DFT results

V8Co (No. 139)
functional: DFT-r2SCAN
average volume per atom: 12.8 Å³ per atom

BaSr3Zr4O12 (No. 38)
functional: MACE-MPA-0 (machine-learned potential)
average volume per atom: 14.7 Å³ per atom

PtIrNi2Al4 (No. 25)
functional: MACE-MPA-0 (machine-learned potential)
average volume per atom: 13.2 Å³ per atom

ZrPo (No. 194)
functional: r²SCAN+SOC
average volume per atom: 26.5 Å³ per atom
experimental value: volume = 24.30 Å³/atom (diffraction)

CaIrGaSn (Cmc21)
functional: DFT-r2SCAN
average volume per atom: 20.6 Å³ per atom

C7H10O5 (No. 1), at 2 GPa
functional: rVV10
average volume per atom: 7.6 Å³ per atom
experimental value: C7H10O5 (P1) at ambient pressure: volume = 8.71 Å³/atom (100 K, diffraction)

Mg2HfGeO6 (No. 146), R3 order with 100% unlike pairs
functional: DFT-HSE06
average volume per atom: 10.3 Å³ per atom

1T-vanadium(IV) selenide, at 0.5 GPa
functional: DFT (LDA)
remark: doubtful
average volume per atom: 17.9 Å³ per atom

Ti2Au4Cd3 (No. 164)
functional: PET-MAD-S 1.6 (machine-learned potential)
average volume per atom: 18.2 Å³ per atom

Na2MnSnO4 (No. 10), spins alternating (100) planes
functional: DFT-r2SCAN
average volume per atom: 11.8 Å³ per atom

LiCo2IO6 (R3), -0.75% biaxial strain in the (10-10) plane
functional: DFT-HSE06
average volume per atom: 9.7 Å³ per atom

C10H12N2 (No. 2)
functional: rVV10
remark: doubtful: two programs disagree under rVV10
average volume per atom: 8.5 Å³ per atom
experimental value: volume = 8.84 Å³/atom (100 K, diffraction)

SrAg3 (P63/mmc)
functional: MACE-MPA-0 (machine-learned potential)
average volume per atom: 25.4 Å³ per atom

NbS2 (R-3m)
functional: HSE06+D3(BJ)
average volume per atom: 18.4 Å³ per atom

Cu9In2Ge (P4/mmm)
functional: WC
average volume per atom: 13.4 Å³ per atom

Pt2Pd3Cu (No. 123), +1.6% uniaxial strain along [100]
functional: DFT-r2SCAN
average volume per atom: 14.5 Å³ per atom

Ga5PAs3Sb (No. 44)
functional: MS-PBEl
average volume per atom: 23.8 Å³ per atom

Sc2AsPO6 (No. 160)
functional: MACE-MPA-0+D3(BJ) (machine-learned potential)
average volume per atom: 14.7 Å³ per atom

MgMnCoPt (No. 215)
functional: MACE-MPA-0 (machine-learned potential)
average volume per atom: 14.0 Å³ per atom

PtNi2Ge4 (No. 166)
functional: r²SCAN+rVV10
average volume per atom: 15.1 Å³ per atom

lead zirconium oxide (No. 11), -2.4% uniaxial strain along [010]
functional: DFT-r2SCAN
average volume per atom: 13.8 Å³ per atom
experimental value: unstrained PbZrO3 (Pbam): volume = 14.27 Å³/atom (100 K, diffraction)

ZrGaNi6 (No. 123)
functional: HISS
average volume per atom: 11.8 Å³ per atom

Ti3InO (No. 63), at 6 GPa
functional: PET-MAD-S 1.6 (machine-learned potential)
average volume per atom: 14.2 Å³ per atom

Na2HgSiSSe3 (No. 8)
functional: MACE-MPA-0 (machine-learned potential)
average volume per atom: 26.5 Å³ per atom